| Crystal | Space group | Method | Result | observed |
|---|---|---|---|---|
| silver vanadium chloride AgVCl<sub>6</sub> | P4<sub>2</sub>/m, tetragonal | r2SCAN+rVV10 | volume 23.0 Å³ per atom | - |
| Mn2Th3N6 | I4/mmm | r2SCAN | volume 13.2 Å³ per atom | - |
| sodium ytterbium oxide NaYbO<sub>2</sub> | R-3m, rhombohedral | PBEsol with Hubbard-I f levels | calculated gap in the Hubbard-I limit, where it is zero or a 4f level sets it 4.1 eV | - |
| Li<sub>9</sub>Mg<sub>3</sub>Ir<sub>4</sub> intermetallic | Pm-3m, cubic | r2SCAN | volume 13.6 Å³ per atom | - |
| cesium tantalum sulfide Cs<sub>3</sub>TaS<sub>4</sub> | Cmc2<sub>1</sub>, orthorhombic | PBE | density 3.79 g/cm³; cohesive energy 4.12 eV/atom | - |
| AsI3 | P212121 | r2SCAN+D4 | volume 41.1 Å³ per atom | AsI3 (R-3): volume 40.19 Å³/atom (diffraction) |
| titanium oxide Ti<sub>8</sub>O<sub>11</sub> | C2/m, monoclinic | r2SCAN+U | density 4.49 g/cm³; energy above competing phases 48 meV/atom | - |
| La3VAs5 | P63/mcm | PBE | largest atomic moment 1.04 μB; magnetisation 0.06 T; size of the spin polarisation at Fermi level 65 %; lead of parallel spins over the best other order 3 meV per magnetic atom | - |